Computed values

DFT-HSE06 gives Al7O3(PO4)5 (P1) a calculated minimum direct energy gap of 6.62 eV.
PBE0 gives anatase HfO2 a calculated minimum direct energy gap of 7.15 eV, a calculated density of 8.29 g/cc and a signed distance to the hull of all other phases (positive above) of 11 meV/atom. In the lab, HfO2 (monoclinic, P21/c) shows a smallest direct gap of 5.61 eV (powder, 300 K, diffuse reflectance). In the lab, HfO2 (phase not stated) shows a density of 10.2 g/cm³.
DFT-HSE06 predicts that CaTiTaVCo2RuSb4 (R3m, No. 160) has a calculated minimum direct energy gap of 1.30 eV.
DFT-HSE06 gives PbTiTeO6 (Pna21, No. 33) a calculated minimum direct energy gap of 3.07 eV.
DFT-HSE06 predicts that LiLuF4 (P4/nbm, No. 125) has a calculated minimum direct energy gap of 9.60 eV. In experiments on LiLuF4 (scheelite, I41/a), the band gap is 10.4 eV (single crystal).
DFT-HSE06 gives CuNb3O8 (P21/c, No. 14) a calculated minimum direct energy gap of 2.15 eV, a calculated band gap in the presence of spin-orbit coupling of 2.07 eV, a calculated density of 5.54 g/cc and a signed distance to the hull of all other phases (positive above) of 42 meV/atom. Experimentally, it has a smallest direct gap of 1.45 eV (powder, optical absorption edge) and a band gap of 1.3 eV (300 K).
DFT-HSE06 predicts that TlBa2Sr2V3O12 (R-3m, No. 166) has a calculated minimum direct energy gap of 4.87 eV and a calculated band gap in the presence of spin-orbit coupling of 4.59 eV.
DFT-r2SCAN predicts that scheelite-type BaMoO4 (I41/a) has a calculated minimum direct energy gap of 4.51 eV. Experimentally, it has an optical gap of 4.3 eV (scheelite, powder, solid-state synthesis at 900 C, crystallite size 154 nm, UV-Vis absorption).
DFT-HSE06 gives Li5Zn2Ni3In5O15 (Cmcm, No. 63) a calculated minimum direct energy gap of 2.89 eV.
DFT-HSE06 gives Be2SiS4 (P-42m, No. 111) a calculated minimum direct energy gap of 3.87 eV.
DFT-HSE06 predicts that Ga2Si2O7 (C2/c, No. 15) has a calculated minimum direct energy gap of 5.98 eV and a calculated band gap in the presence of spin-orbit coupling of 5.98 eV.
DFT-HSE06 predicts that Cs2HfWB2O9 (P212121) has a calculated minimum direct energy gap of 5.65 eV.